Computed values

compound & space group & theory & volume [Å³ per atom] & expt. \\
\hline
cesium titanium selenide (Cs2TiSe4) & C2/m & r2SCAN+rVV10 & 36.1 & - \\
intermetallic Mg4Ga5Sn & P4/mmm & DFT-r2SCAN & 19.5 & - \\
CaFe2(PO4)2(OH) & Pbam & r2SCAN+U & 11.1 & volume 10.98 Å³/atom (diffraction) \\
SrAlRuO6 & P312 & DFT-r2SCAN & 13.0 & - \\
LaYbS3 & Pnma & DFT-r2SCAN & 24.6 & LaYbS3 (Cmcm): volume 23.58 Å³/atom (diffraction) \\
calcium iridium silicide (CaIrSi) & P4/nmm & DFT-r2SCAN & 19.7 & - \\
potassium terbium bismuth telluride (K3TbBi2Te6) & C2/m & r2SCAN+rVV10 & 36.0 & - \\
SrAcAsSe & R3m & r2SCAN+rVV10 & 32.1 & - \\
Y4NiSe2S & P2/m & DFT-r2SCAN & 23.0 & - \\
Sc2MnCuGa4 & Amm2 & DFT-r2SCAN & 16.4 & - \\
intermetallic BaMgPdSn2 & P4/nmm & DFT-r2SCAN & 26.7 & - \\
Pd4AuB & C2/c & DFT-r2SCAN & 14.3 & - \\
C6H8Cu2Mo3N6O10 & P-1 & r2SCAN+rVV10 & 11.1 & volume 11.45 Å³/atom (293 K, diffraction) \\
Rb2SnBr2F4 & I4/mmm & r2SCAN+rVV10 & 22.6 & - \\
SrSn3Sb4 & Pnma & r2SCAN+rVV10 & 32.1 & - \\
Fr2PuO2Cl4 & C2/m & r2SCAN+rVV10 & 29.5 & - \\
intermetallic Y6Mg23 & Fm-3m & DFT-r2SCAN & 24.8 & - \\
intermetallic SrZnIn & C2/m & DFT-r2SCAN & 26.6 & - \\
manganese cobalt germanide (Mn6Co5Ge) & Cmmm & DFT-r2SCAN & 12.1 & - \\
RuB4 & Pmmn & DFT-r2SCAN & 8.1 & - \\
lanthanum nickel germanide (La5Ni2Ge) & I4/mcm & DFT-r2SCAN & 26.6 & - \\
Y6RuBi2 & P-62m & r2SCAN+rVV10 & 28.0 & - \\
intermetallic BaRhPt & Imma & DFT-r2SCAN & 20.6 & - \\
titanium tin antimonide (Ti5SnSb2) & I4/mcm & DFT-r2SCAN & 18.7 & - \\